Calculated properties

* triclinic Ag2 Pb1 S3 Se1 Si1 (space group P1, no. 1): r2SCAN mean atomic volume 23 Å³/atom
* triclinic Cd2 Hg4 S3 Se3 (space group P1, no. 1): r2SCAN mean atomic volume 28 Å³/atom
* monoclinic F2 O6 Sc1 Se2 Y1 (space group Pm, no. 6): r2SCAN mean atomic volume 16 Å³/atom
* orthorhombic Ba2 O3 Zn1 (space group Immm, no. 71): MACE-MPA-0 (machine-learned potential) mean atomic volume 18 Å³/atom [measured: Ba2 O3 Zn1 (C2/c): volume 17.36 Å³/atom (diffraction)]
* monoclinic Ge1 Si1 (space group P2_1, no. 4), -2% strain applied along the [100] axis: PBEsol mean atomic volume 19 Å³/atom
* tetragonal Cu1 Pt1 W1 (space group I4mm, no. 107): HSEsol mean atomic volume 14 Å³/atom
* trigonal La1 O6 Pb1 Sb1 (space group P312, no. 149), +1% (11-20) biaxial strain: SCAN mean atomic volume 15 Å³/atom
* tetragonal Cl4 Pb1 Sr1 (space group P4/mmm, no. 123): LDA mean atomic volume 26 Å³/atom
* AgH3NI (space group P21/m): TM mean atomic volume 15 Å³/atom
* orthorhombic Hf1 Nb1 Si4 W2 (space group Pmm2, no. 25): PET-OMat-S (machine-learned potential) mean atomic volume 16 Å³/atom
* K2Li4LaAcAs4 (space group C2/m): PET-MAD-S 1.6 (machine-learned potential) mean atomic volume 25 Å³/atom
* orthorhombic Cd2 Hg2 Se1 Te3 (space group Fmm2, no. 42): PBEsol mean atomic volume 33 Å³/atom